PBEsol predicts that Ca2AlTaO6 (space group P4/mmm) has a B0 of 189 GPa. PET-OMat-S (machine-learned potential) gives NbTaSi2 (space group P4/mmm) a B0 of 145 GPa. In the lab, Cu (Fm-3m) shows a bulk modulus of 137.8 GPa. RPBE gives fcc copper a B0 of 119 GPa. SevenNet-0 (machine-learned potential) gives HgBe7S6Te2 (space group P3m1) a B0 of 64 GPa. In experiments on W (Im-3m), the bulk modulus is 300 GPa (single crystal, from single-crystal elastic constants). PBEsol predicts that bcc tungsten has a B0 of 327 GPa. MACE-MPA-0 (machine-learned potential) gives Mg2Hg2S3Se (space group R3m) a B0 of 50 GPa. MACE-MPA-0 (machine-learned potential) predicts that Co2AgAl (space group P-6m2) has a B0 of 138 GPa. GFN1-xTB (tight binding) gives Mo3TaS8 (space group P-6m2) (remark: doubtful: it relaxed to a cell whose proportions differ from the given one's by over 8%) a B0 of 56 GPa. r2SCAN gives TaNbBi2 (space group Imm2) a B0 of 121 GPa. PET-OMat-S+D3(BJ) (machine-learned potential) predicts that CaCdBr4 (space group C2/m) (on the lattice of CaCdCl4) has a B0 of 46 GPa. PET-OMat-S (machine-learned potential) gives CrZrHfN3 (space group P3m1) a B0 of 216 GPa. PET-OMat-S (machine-learned potential) predicts that WMoGeSi3 (space group Amm2) has a B0 of 196 GPa. PBEsol predicts that SnSi4C5 (space group I-4) has a B0 of 203 GPa. r2SCAN gives ZnWO3 (space group C2/m) a B0 of 173 GPa. SevenNet-0 (machine-learned potential) gives Nb2CTi (space group R-3m) a B0 of 172 GPa. PBEsol gives BaSrHfTiO6 (space group Pmmm) a B0 of 176 GPa. In the lab, unstrained NbN (Fm-3m) shows a bulk modulus of 292 GPa (single crystal, from measured single-crystal elastic constants). PBE gives delta-niobium mononitride (on the lattice of ZrN) a B0 of 177 GPa. Experiment gives Al2O3 (R-3c) a bulk modulus of 253 GPa (trigonal). PET-MAD-S 1.6 (machine-learned potential) gives sapphire (aluminium oxide) a B0 of 239 GPa. SevenNet-l3i5 (machine-learned potential) predicts that Na2LiGa3S3Se3 (space group P31c) has a B0 of 49 GPa. PBEsol gives Sn2Te3Se (space group R-3m) a B0 of 29 GPa. Stillinger-Weber (force field) gives Cd2SSe (space group P-4m2) a B0 of 57 GPa. MACE-MPA-0+D3(BJ) (machine-learned potential) gives In2GaAlS6 (space group P-6m2) a B0 of 91 GPa. In experiments on Mn (I-43m), the bulk modulus is 124 GPa (compressibility). MEAM (force field) gives manganese metal (Mn) (space group Im-3m) a B0 of 136 GPa. In experiments on CuAlO2 (R-3m), the bulk modulus is 200 GPa (high-pressure X-ray diffraction). SevenNet-0 (machine-learned potential) predicts that copper(I) aluminate (CuAlO2) (space group P3m1) has a B0 of 117 GPa.